With rVV10, we obtain for SiMnSe4 in C2/m, monoclinic a V/N of 21.6 A^3/atom. Calculations on NbPt in Pmma, orthorhombic with r2SCAN-L yield a V/N of 16.5 A^3/atom. With HSE06+D3, we obtain for Sb2AsS2 in C2/m, monoclinic ((001)-plane biaxial strain: +0.75%) a V/N of 24.3 A^3/atom. In experiments on unstrained Sb2AsS2 (C2/m), the volume is 24.04 Å³/atom (diffraction). With rev-vdW-DF2, we obtain for ZrSSe in P63mc, hexagonal a V/N of 24.1 A^3/atom. Calculations on MgLa2CoC in P4/mmm, tetragonal with DFT (PBEsol) yield a V/N of 21.1 A^3/atom. Calculations on CaIrGaSn in Cmc21, orthorhombic (at a pressure of 0.5 GPa) with SevenNet-0 (machine-learned potential) yield a V/N of 20.9 A^3/atom. Calculations on ZrIr2Au in P4/mmm, tetragonal (uniaxial strain ε = -1% along [001]) with PET-OMAD-S (machine-learned potential) yield a V/N of 15.8 A^3/atom. With DFT (r2SCAN), we obtain for PtIrNi in P3m1, trigonal a V/N of 13.7 A^3/atom. Calculations on CoAu2CuSn2 in C2/m, monoclinic with DFT (PBEsol) yield a V/N of 17.2 A^3/atom. With PET-OMAD-S+D3(BJ) (machine-learned potential), we obtain for C3H7NO2 in P-1, triclinic a V/N of 8.8 A^3/atom. Experiment gives C3H7NO2 (P-1) a volume of 9.91 Å³/atom (diffraction). Calculations on Ca2CdO3 in P-3m1, trigonal with DFT-LDA yield a V/N of 12.8 A^3/atom. With rVV10, we obtain for tetragonal CHN (at a pressure of 0.5 GPa) a V/N of 11.8 A^3/atom.